Simulation summary

DFT-PBEsol gives SnS2 [Fd-3m] (+1% uniaxial strain along [110]) a cell volume per atom of 23 Å³ per atom.
DFT-PBE gives w-boron nitride (+3% biaxial strain in the (0001) plane) a cell volume per atom of 6 Å³ per atom. As measured, unstrained BN (F-43m) has a volume of 5.91 Å³/atom (diffraction).
DFT (LDA) predicts that HfO₆Ta₂ [I4/mmm] has a cell volume per atom of 10 Å³ per atom.
DFT-r2SCAN gives KLaO₄Ru [I4mm] (+1.5% biaxial strain in the (001) plane) a cell volume per atom of 14 Å³ per atom.
vdW-DF2 gives Hg₃In₂S₆ [P3m1] a cell volume per atom of 29 Å³ per atom.
PET-MAD-S 1.6 (machine-learned potential) gives NbO₆Sr₂Ti [P4/mmm] (+0.5% biaxial strain in the (001) plane) a cell volume per atom of 13 Å³ per atom.
PBE+D3(BJ) gives Cd2I3Cl [R-3m] (-0.8% biaxial strain in the (0001) plane) a cell volume per atom of 33 Å³ per atom.
DFT-r2SCAN gives ZrNb5N6 [Cmmm] a cell volume per atom of 11 Å³ per atom.
SevenNet-0 (machine-learned potential) gives Co₄Fe₅Pt [P4/mmm] (remark: doubtful: it relaxed to a cell whose proportions differ from the given one's by over 8%) a cell volume per atom of 12 Å³ per atom.
Stillinger-Weber (force field) predicts that CdHg₃Se₂Te₂ [Pm] has a cell volume per atom of 31 Å³ per atom.
DFT-PBE predicts that HfNOTi [R3m] has a cell volume per atom of 11 Å³ per atom.
rev-vdW-DF2 predicts that SeTe₃WZr [P3m1] (-1.5% uniaxial strain along [1-100]) has a cell volume per atom of 26 Å³ per atom.